DFT results

Formula; Space group; Functional; Result; observed
MgLaGeH; P-6m2; PBE; computed least direct gap 0.38 eV; -
Cs2PbSnI6; Fm-3m; HSE06; "computed least direct gap 1.33 eV; density 4.47 g/cm³; energy above competing phases 10 meV/atom"; CsPb0.5Sn0.5I3 (alloy, Pnma): band gap = 1.34 eV (film, optical absorption)